First-principles data

Crystal; Space group; Case; Functional; Remark; VBM depth below vacuum [eV]; experimental value
gamma-aluminum hydride; -; (100) slab, film 8.1 angstroms in thickness; r2SCAN; -; 5.78; -
NaYF4; R-3m; (11-20) surface, 3.8 Å film; PBE; -; 7.98; -
MgFeClBr3; -; sheet; r2SCAN; -; 5.72; -
ordered GaTe0.5Se0.25S0.25; -; atomically thin sheet; PBEsol; doubtful; 5.57; -
ordered In0.5Ga0.5Sb; P3m1; (11-20) slab, film 8.9 angstroms in thickness; LDA; -; 4.90; -
cadmium telluride (CdTe); -; (110) slab, film 11.7 angstroms in thickness; LDA; -; 5.35; ionisation energy 5.8 eV ((110) face)
zinc silicon phosphide (ZnSiP2); P3m1; (11-20) slab, film 7.5 angstroms in thickness; PBE; -; 5.16; -
PbSnO2; P4/nmm; sheet, 1 layer; PBE0@PBE; doubtful; 6.70; -
NaCl-type magnesium selenide; -; (001) slab, film 10.9 angstroms in thickness; PBEsol; -; 5.41; -
Cs2RbI3; I4/mmm; (110) slab, film 7.5 angstroms in thickness; PBEsol; -; 5.51; -
ZrGeO4; I41/a; (001) surface, 7.9 Å film; HSE06@PBE; -; 8.76; -
silver nitrite (AgNO2); Imm2; atomically thin sheet, 2-layer; HSE06@PBE; -; 7.55; -